First-principles data

GGA-PBE gives AlNNb [P31m] a mass density of 5.956 g/cc, a mean nearest-neighbour distance of 2.067 angstrom, a lattice constant a of 5.199 angstrom, a c lattice constant of 4.783 angstrom and a ⟨d⟩ from the Nb site to its 3 NNs of 2.202 angstrom.
r²SCAN predicts that RuMnS4 [Cmmm] (remark: not the ground state) has a DOS within ~0.2 eV of EF of 0.553 states/eV per atom, a spin polarisation of the electronic states near the Fermi level of 15.90 % and a maximum spin magnetic moment on a single atom of 3.031 μ_B.
GGA-PBE gives BaF2HfO2 [R3m] a mass density of 7.167 g/cc and a lattice constant a of 3.881 angstrom.
LAK gives Ru2HgSi [P4/mmm] (+2.4% uniaxial strain along [110], other dimensions held) a theoretical bandgap energy of 0.00 eV.
GGA-PBEsol gives FeNi3 [R-3m] (-2.4% axial strain in the [0001] direction) a theoretical bandgap energy of 0.00 eV.
PBE+D3(BJ) predicts that InGaSe2 [P63mc] has a ΔHf of -0.50 eV atom⁻¹.
GGA-PBEsol predicts that C2Hf2SiZr [P3m1] has a lattice constant a of 3.283 angstrom, a c lattice constant of 9.276 angstrom, a mass density of 9.594 g/cc, a mean nearest-neighbour distance of 2.352 angstrom, a minimum first-shell distance around Hf of 2.234 angstrom and a maximum distance from Hf to its first-shell neighbors of 2.338 angstrom.
GGA-PBEsol predicts that Ge11Si [Cm] ((010) plane strained biaxially by +1%, remaining dimensions unchanged) has a theoretical bandgap energy of 0.00 eV.
MACE-MPA-0+D3(BJ) (machine-learned potential) predicts that alpha-cristobalite SiO2 [P41212] (-0.5% uniaxial strain along [001]) has a V/N of 13.9 Å^3/atom. When unstrained SiO2 (P41212) is measured, the volume is 14.27 Å³/atom (diffraction).
GGA-PBEsol gives Sr2ZrTiO6 [P4/mmm] a lattice constant a of 4.036 angstrom, a c lattice constant of 8.002 angstrom, a mass density of 5.228 g/cc and a mean nearest-neighbour distance of 2.134 angstrom.
GGA-PBEsol predicts that Pb4Se3Te [Pm-3m] (-2.4% axial strain in the [111] direction) has a ΔE vs. the undeformed cell of 1.920 meV atom⁻¹ and a uniaxial tensile stress (negative in compression) of -0.915 GPa.
GGA-PBE gives C2SiZr [P63mc] a theoretical Eg^dir of 0.911 eV.
GGA-PBE predicts that dicopper sulfide [Pn-3m] (remark: doubtful: it includes the strain energy of another functional's geometry) has a ΔHf of -0.07 eV atom⁻¹. In the lab, Cu2S (chalcocite, P21/c) shows a formation enthalpy of -79.5 kJ/mol (298.15 K).
r²SCAN predicts that cubic double perovskite O6Pb2ScTa (remark: doubtful: it includes the strain energy of another functional's geometry) has a ΔHf of -2.63 eV atom⁻¹.
LDA gives O4SiSn [Cmmm] (+1% (001) biaxial strain) a V/N of 9.7 Å^3/atom.
SevenNet-0 (machine-learned potential) predicts that AsCaClMg [Pmm2] has a lowest Γ-point phonon frequency excluding acoustic modes (imaginary reported as negative) of 69.44 cm⁻¹.
GGA-PBEsol gives AlAsGaSb [R3m] (-1% axial strain in the [0001] direction) a ΔE vs. the undeformed cell of 0.910 meV atom⁻¹ and a uniaxial tensile stress (negative in compression) of -1.089 GPa.
GGA-PBE predicts that δ′-niobium(III) nitride (-3% (11-20) biaxial strain) has a V/N of 10.3 Å^3/atom. In the lab, unstrained NbN (P63/mmc) shows a volume of 10.55 Å³/atom (diffraction).
GGA-PBE gives BaPbZr2O6 [P4/mmm] a theoretical bandgap energy of 3.24 eV.
RPBE gives KHgCl3 [Pm-3m] (at 1 GPa) a DOS within ~0.2 eV of EF of 0.025 states/eV per atom.
PET-OMat-S+D3(BJ) (machine-learned potential) gives AsGa3In2P4 [Imm2] a lowest Γ-point phonon frequency excluding acoustic modes (imaginary reported as negative) of 54.13 cm⁻¹.
HSE06@PBE gives a sheet of GaSbSeTe2 a theoretical bandgap energy of 0.46 eV.
GGA-PBE gives 4H-zinc(II) sulfide [P63mc] ((0001) plane strained biaxially by -4.5%, remaining dimensions unchanged) (remark: without LO-TO splitting) an ω_max(Γ) of 363 cm⁻¹. In the lab, unstrained ZnS (F-43m) shows a highest zone-centre phonon of 277 cm⁻¹ (Raman scattering at room temperature).
GGA-PBEsol predicts that O8SiSn3 [P2] (+1% axial strain in the [100] direction) has an electron effective mass of 0.21 m_0.
r²SCAN gives InAlO3 [Cm] (remark: doubtful: it includes the strain energy of another functional's geometry) a ΔHf of -2.38 eV atom⁻¹.
GGA-PBEsol predicts that CoHfNiSi2 [I-4m2] (+1.5% [100]/[001] shear strain) has a mean nearest-neighbour distance of 2.348 angstrom, a minimum first-shell distance around Hf of 2.835 angstrom and a maximum distance from Hf to its first-shell neighbors of 3.059 angstrom.
MS2 gives Hf4N5Zr [Immm] a DOS within ~0.2 eV of EF of 0.284 states/eV per atom.
rigid-ion Morse (force field) gives GeO4Si [P63] (remark: doubtful) a V/N of 18.9 Å^3/atom.
GGA-PBE predicts that ScTaMo2 [P2/m] has a V/N of 17.5 Å^3/atom.
GGA-PBEsol predicts that AlGa3InP5 [R3m] (+2.25% (0001) biaxial strain) (remark: doubtful) has an average ε∞ of 10.56 and a directionally averaged long-wavelength refractive index of 3.250.
GGA-PBEsol gives CoNi2PtSi4 [Pm] (+0.8% axial strain in the [010] direction) a V/N of 12.5 Å^3/atom.
LDA gives germanium a V/N of 21.8 Å^3/atom. Experimentally, it has a volume of 22.63 Å³/atom (diffraction).